At the DFT (r2SCAN) level, β-zirconium monosilicide (-1% uniaxial strain along [001]) shows a lattice constant a of 3.792 Å, a lattice constant b of 9.955 Å, a lattice constant c of 3.718 Å, a density of 5.646 g/cm³, a mean distance to the nearest neighbour of 2.583 Å and a shortest distance from Si to its first shell of neighbours of 2.428 Å. When ZrSi (Cmcm) is measured, a = 3.764, b = 9.917, c = 3.748 Å (diffraction, on the paper's own axes). When unstrained ZrSi (phase not stated) is measured, the density is 5.56 g/cm³ (X-ray).
At the hybrid DFT (HSE06) level, NpAl$_3$ (Pm$\bar{3}$m, no. 221) (+4.5% uniaxial strain along [110]) (remark: not the ground state; doubtful; without LO-TO splitting) shows a highest zone-center phonon of 263 cm⁻¹.
At the PBEsol+SOC level, Mo$_2$Ag$_2$NiAl$_3$ (P4mm, no. 99) shows a density of states within about 0.2 eV of the Fermi level of 0.752 states/eV per atom, a largest spin moment on one atom of 0.589 μB and a largest orbital moment on one atom, in size of 0.030 μB.
According to DFT (r2SCAN), Ru$_2$PdNiSiGe$_3$ (P1, no. 1) (P1 order with 17% unlike pairs) has a density of 8.828 g/cm³, a mean distance to the nearest neighbour of 2.416 Å, a lattice constant a of 6.344 Å, a lattice constant b of 6.477 Å and a lattice constant c of 7.177 Å.